optB88-vdW run on Ag₂MgSiO₄ (#82), at 6 GPa finished: calculated smallest direct gap = 1.195 eV
B3PW91 run on In₂Al₄As₅Sb (#156) finished: calculated smallest direct gap = 1.446 eV
r²SCAN0 run on ScGa₂AlN₄ (#6) finished: calculated smallest direct gap = 5.017 eV
WC run on Mg₃S₂Te (#164), -1% uniaxial deformation along [11-20] (remark: doubtful: the gap is so narrow that the bands may be crossed or inverted) finished: calculated smallest direct gap = 0.921 eV
HSE06 run on Li₂Lu₂Pd₂SnSi (#160), constrained to the Li₂Lu₂Pd₂SiGe lattice finished: calculated smallest direct gap = 1.200 eV, hole mass (harmonic mean over directions) = 0.206 m_e
HSE06+D3 run on C14H10N4O4 (P-1), at 0.5 GPa finished: calculated smallest direct gap = 4.238 eV
HSE06 run on Ag₂LiSbTe₄ (#121) finished: calculated smallest direct gap = 0.672 eV
HSE06+D3(BJ) run on Sc₂Si₄O₁₁ (#2) finished: calculated smallest direct gap = 5.997 eV
TPSSh run on NaInSbH (P63mc), on the lattice of NaInAsH finished: calculated smallest direct gap = 2.196 eV
r²SCAN+D4 run on AgAlS₂ (#38), constrained to the AgAlSe₂ lattice (remark: doubtful: a control may not isolate what it is meant to, or may not be quite as described) finished: calculated smallest direct gap = 0.852 eV; vs expt.: unstrained AgAlS2 (I-42d): band gap 3.13 eV (single crystal, room-temperature gap)
vdW-DF-cx run on YScN₂ (#5), +2% biaxial strain parallel to (010), zero out-of-plane strain (remark: doubtful: the gap is so narrow that the bands may be crossed or inverted) finished: calculated smallest direct gap = 0.657 eV
PBE0 run on CH₂ClI (#33), (001)-plane biaxial strain: -1% finished: calculated smallest direct gap = 5.336 eV
HSE06+D3 run on CaAgTeBr (#166), constrained to the CaAgTeI lattice finished: calculated smallest direct gap = 2.601 eV, hole mass (harmonic mean over directions) = 0.551 m_e
HSE06+D3 run on S (R-3), at 1.5 GPa finished: calculated smallest direct gap = 3.230 eV, hole mass (harmonic mean over directions) = 2.393 m_e
HSE06 run on SrYF₅ (#71) finished: calculated smallest direct gap = 8.491 eV
GW (G0W0 from r²SCAN) run on KBaP (#216), (110)-plane biaxial strain: +2.4% finished: calculated smallest direct gap = 2.180 eV
HSE06+D3 run on SnO (#64) finished: calculated smallest direct gap = 2.527 eV; vs expt.: SnO (P4/nmm): smallest direct gap 2.27 eV
evGW@r²SCAN run on ZrSnPt₂Se₈ (#1) finished: calculated smallest direct gap = 1.588 eV
HISS run on In6GaAs7 (R3), on the lattice of In6GaP7 finished: calculated smallest direct gap = 1.602 eV
HSEsol run on hexagonal diamond Si, (11-20)-plane biaxial strain: -2.4% finished: calculated smallest direct gap = 1.328 eV; vs expt.: unstrained Si (Fd-3m): smallest direct gap 3.48 eV
HSE06 run on Pb₃Sn₂O₇ (#167) finished: calculated smallest direct gap = 3.370 eV
LDA run on SrO2 (Pnma) finished: calculated smallest direct gap = 2.753 eV
HSE12 run on CsRbV₂N₄ (#216) finished: calculated smallest direct gap = 1.559 eV
HSE06 run on TiO₂-II (#60) finished: calculated smallest direct gap = 4.198 eV; vs expt.: TiO2 (anatase, I41/amd): smallest direct gap 3.5 eV